DFT results

| crystal | space group | case | theory | remark | result | measured |
|---|---|---|---|---|---|---|
| In4RbI5 | No. 87 | - | rVV10 | doubtful: it includes the strain energy of another functional's geometry | ΔEf -0.96 eV per atom | - |
| Ir6Rh6Ti3Al | Fmm2 | - | HSE06 hybrid DFT | - | density of electronic states g(E) within roughly 0.4 eV on either side of the Fermi level 0.561 states/eV per atom; E_mix (ref. Ir3Rh3Al2 and Ir3Rh3Ti2, both Pmmm) -8.984 meV per atom | - |
| MgHg4Te5 | R3m | (010) surface, 6.9 Å film | r2SCAN meta-GGA | doubtful: the cell's symmetry or starting geometry may have kept it from a lower structure | film thickness t from the outermost nuclear positions 5.082 angstrom | - |
| Ag2MgTeSe4 | No. 74 | neutral missing Mg atom (v_Mg), 32-site supercell, all Δμ = 0 relative to the elemental phases | HSE06 hybrid DFT | doubtful: it includes the strain energy of another functional's geometry | energy of formation 3.60 eV | - |
| TlPdGd | No. 189 | - | DFT (PBEsol) | - | atomic volume 22.0 Å³/atom | volume 22.09 Å³/atom (diffraction) |
| ZnSnMg2O4 | No. 6 | - | r2SCAN meta-GGA | - | cell length a 5.464 angstrom; b-axis lattice constant 3.332 angstrom; cell parameter along the c axis 5.924 angstrom | - |
| Zn4YMg | No. 191 | neutral Mg self-interstitial (Mg_i), 36-atom simulation cell | HISS | - | density of electronic states g(E) within roughly 0.4 eV on either side of the Fermi level 0.375 states/eV per atom | - |
| Pd9SnPb2 | P-3m1 | - | DFT (PBEsol) | - | atomic volume 16.2 Å³/atom | - |
| ScHf2Pt2 | P4/mbm | Ti substituting for Sc, 1 in 6 | optB88-vdW | - | density of electronic states g(E) within roughly 0.4 eV on either side of the Fermi level 0.971 states/eV per atom | - |
| MgScZn3 | Cmcm | - | r2SCAN meta-GGA | - | density of electronic states g(E) within roughly 0.2 eV on either side of the Fermi level 0.492 states/eV per atom | - |
| Al5AgCo4 | No. 123 | (110)-oriented surface, film thickness 8.0 Å | r2SCAN meta-GGA | - | surface energy γ 2.09 J/m² | - |
| Mn (manganese) | No. 166 | (10-11)-oriented surface, film thickness 10.6 Å | optPBE-vdW | doubtful: it includes the strain energy of another functional's geometry | surface energy γ 2.80 J/m² | - |
| NbTiSc2Ge2 | No. 115 | (001)-oriented surface, film thickness 14.6 Å | DFT (PBEsol) | - | density of electronic states g(E) within roughly 0.2 eV on either side of the Fermi level 0.694 states/eV per atom | - |
| Mg2Au4SiGeS6Se2 | No. 8 | - | WC | doubtful: it includes the strain energy of another functional's geometry | E_mix (ref. Au2MgSiS3Se and Au2MgGeS3Se, both Cm) 0.453 meV per atom | - |
| CeSI (cerium sulfide iodide) | No. 61 | - | DFT (PBEsol) | - | cell length a 7.037 angstrom; b-axis lattice constant 13.40 angstrom; cell parameter along the c axis 7.363 angstrom; density 5.724 g/cm³; mean nearest-neighbour distance 2.916 angstrom; smallest interatomic separation 2.761 angstrom | a = 14.42, b = 7.35, c = 7.06 Å (source's Pcab axes a and b swapped to Pbca, on the paper's own axes), density 5.36 g/cm³ (α, X-ray density) |
| Bi4Sr4K2RbCs | No. 107 | - | DFT (PBEsol) | - | direction-averaged hole mass mh (harmonic mean) 0.710 m_e; E_mix (ref. RbKSr2Bi2 and CsKSr2Bi2, both P4mm) 0.102 meV per atom | - |
| Ni5Pt4Fe4 | No. 2 | Co substituting for Ni (Co_Ni) (next to 4 Fe and 8 Ni), sublattice concentration 1/10 | HSE06 hybrid DFT | - | density of electronic states g(E) within roughly 0.4 eV on either side of the Fermi level 0.296 states/eV per atom; spin polarization near EF -29.51 %; net spin magnetic moment per cell 38.3 μ_B; max. atomic spin moment ms 3.511 μ_B | - |
| ScGe (scandium monogermanide) | - | (001) film, about 10 Å thick, with lutetium in place of the outermost scandium | r²SCAN-L | - | E_vac − EF 2.71 eV | - |
| Zr3ScO | No. 221 | - | r²SCAN+SOC | - | density of electronic states g(E) within roughly 0.4 eV on either side of the Fermi level 0.890 states/eV per atom | - |
| Co4ScSb2 | No. 136 | - | r2SCAN meta-GGA | - | cell length a 7.306 angstrom; cell parameter along the c axis 4.102 angstrom | - |
| CuRuCaSi2 | No. 119 | (100)-oriented surface, film thickness 11.9 Å | HSE03 | doubtful: it includes the strain energy of another functional's geometry | surface energy γ 1.46 J/m² | - |
| Au4ScCa3 | No. 123 | Zn substituting for Au (Zn_Au) (14-fold site), sublattice concentration 1/16 | r2SCAN meta-GGA | - | substitution energy E_sub 1.24 eV | - |
| WCr2 | - | (001) film, about 13 Å thick, with V for the outermost Cr | DFT (PBEsol) | - | total magnetic moment per atom 0.33 μ_B/atom | - |
| Rb2KPdF6 | I4/m | - | optB88-vdW | - | density of electronic states g(E) within roughly 0.4 eV on either side of the Fermi level 0.320 states/eV per atom | - |
| NiRh2Mg | No. 119 | neutral missing Rh atom (v_Rh) (site 2 of 2), 32-atom simulation cell | r2SCAN meta-GGA | - | mean outward NN displacement Δr around the defect -0.031 angstrom; maximum host-atom displacement 0.238 angstrom | - |
| CoAuIn2Sb2 | - | (11-20) film, ca. 9 Å thick, in the ordered crystal's own setting, outermost In sites occupied by Sn | HSE06 hybrid DFT | - | calculated band gap Eg 0.00 eV | - |
| Ba2Au4AgGa3 | P-4m2 | Al substituting for Ga (4-fold site), 1 in 12 | HSE06 hybrid DFT | - | density of electronic states g(E) within roughly 0.4 eV on either side of the Fermi level 0.433 states/eV per atom | - |
| Cu2Ca4SO5 | No. 12 | - | r2SCAN meta-GGA | - | ΔEf -2.22 eV per atom | - |
| BiSb5Se6Te3 | Cm | - | rMS-RPBEl | - | calculated Eg^dir 0.489 eV | - |
| Cu2AgNi | No. 166 | (11-20)-oriented surface, film thickness 7.9 Å | r2SCAN meta-GGA | - | density of electronic states g(E) within roughly 0.2 eV on either side of the Fermi level 0.498 states/eV per atom; spin polarization near EF -17.69 %; max. atomic spin moment ms 0.616 μ_B | - |
| Zr2SiGeO8 | I-4m2 | - | rigid-ion Morse (force field) | - | Debye characteristic temperature from elastic data 655.8 K | - |
| Hf3Zr5Au8In4 | Amm2 | - | HSE06 hybrid DFT | - | atomic volume 20.1 Å³/atom | - |